Calculated properties

PET-OMat-S (machine-learned potential) run on Ba2AgSb (Fm-3m, #225), +1.12% shear strain between [110] and [001] (remark: without LO-TO splitting) finished: highest optical phonon frequency at Γ = 88 cm-1
PET-OMat-S (machine-learned potential) run on hcp silver, +1.5% biaxial strain in the (0001) plane (remark: without LO-TO splitting) finished: highest optical phonon frequency at Γ = 160 cm-1
PET-OMat-S (machine-learned potential) run on NiHg4 (Im-3m), at 4.5 GPa (remark: without LO-TO splitting) finished: highest optical phonon frequency at Γ = 227 cm-1
r²SCAN+rVV10 run on HfNBr (R-3m), on the lattice of HfNCl (remark: without LO-TO splitting) finished: highest optical phonon frequency at Γ = 644 cm-1
PET-OMAD-S (machine-learned potential) run on SnC (tin carbide) (P63mc, #186) (remark: without LO-TO splitting) finished: highest optical phonon frequency at Γ = 642 cm-1
DFT (LDA) run on TiO2 (P42/mnm), on the lattice of SnO2 (remark: without LO-TO splitting) finished: highest optical phonon frequency at Γ = 660 cm-1; vs lab value: unstrained TiO2 (rutile, P42/mnm): highest zone-centre phonon 24.78 THz (B2g mode, Raman scattering)
PBE+D4 run on Al2TeSe (R3m, #160) (remark: without LO-TO splitting) finished: highest optical phonon frequency at Γ = 447 cm-1
DFT-PBEsol run on B20 cobalt monogermanide (P213, #198), at 4 GPa (remark: without LO-TO splitting) finished: highest optical phonon frequency at Γ = 308 cm-1
DFT-PBEsol run on fluorite-type strontium chloride (Fm-3m, #225) (remark: without LO-TO splitting) finished: highest optical phonon frequency at Γ = 180 cm-1
MACE-MPA-0 (machine-learned potential) run on LaY2TiO6 (P3m1, #156) (remark: without LO-TO splitting) finished: highest optical phonon frequency at Γ = 496 cm-1
DFT-PBEsol run on SiGe (P-3m1, #164), +2.4% biaxial strain in the (0001) plane, other dimensions held (remark: without LO-TO splitting) finished: highest optical phonon frequency at Γ = 463 cm-1; vs lab value: Si0.5Ge0.5 (diamond-type random alloy, Fd-3m): highest zone-centre phonon 490 cm⁻¹ (film, 300 K, Raman scattering)
SevenNet-0 (machine-learned potential) run on VSe2 (vanadium diselenide), two-dimensional structure, +2% biaxial strain in its plane (remark: without LO-TO splitting) finished: highest optical phonon frequency at Γ = 273 cm-1
DFT-PBE run on Ga2Al3As4Sb (R3m) (remark: without LO-TO splitting) finished: highest optical phonon frequency at Γ = 358 cm-1
DFT-PBEsol run on L11 NiCu (R-3m, #166), at 3 GPa (remark: without LO-TO splitting) finished: highest optical phonon frequency at Γ = 308 cm-1
DFT-PBE run on tetragonal PbTiO3 (P4mm) (remark: without LO-TO splitting) finished: highest optical phonon frequency at Γ = 750 cm-1; vs lab value: highest zone-centre phonon 626.8 cm⁻¹ (tetragonal perovskite, ceramic, 300 K, unpolarised Raman)
SevenNet-l3i5 (machine-learned potential) run on MnSe (manganese selenide) (Fm-3m, #225) (remark: not the ground state; without LO-TO splitting) finished: highest optical phonon frequency at Γ = 160 cm-1
DFT-PBEsol run on Sc2F3Cl3 (P-6m2, #187) (remark: without LO-TO splitting) finished: highest optical phonon frequency at Γ = 405 cm-1
DFT-PBEsol run on MnFe (P4/mmm, #123), +2.4% uniaxial strain along [001], other dimensions held (remark: doubtful; without LO-TO splitting) finished: highest optical phonon frequency at Γ = 162 cm-1
DFT-PBE run on α′-Ag3In, +1.6% biaxial strain in the (111) plane, other dimensions held (remark: without LO-TO splitting) finished: highest optical phonon frequency at Γ = 129 cm-1
DFT (LDA) run on B2 AlRu (Pm-3m), -3% uniaxial strain along [111] (remark: without LO-TO splitting) finished: highest optical phonon frequency at Γ = 370 cm-1
SevenNet-0 (machine-learned potential) run on HfVO4 (Pc, #7) (remark: without LO-TO splitting) finished: highest optical phonon frequency at Γ = 725 cm-1
DFT (LDA) run on Mg2STe (P3m1) (remark: doubtful; without LO-TO splitting) finished: highest optical phonon frequency at Γ = 355 cm-1
DFT-PBEsol run on Sn3Sb4 (P63/m, #176) (remark: without LO-TO splitting) finished: highest optical phonon frequency at Γ = 120 cm-1
SevenNet-0 (machine-learned potential) run on BaMnPBi (I4/mmm, #139) (remark: without LO-TO splitting) finished: highest optical phonon frequency at Γ = 232 cm-1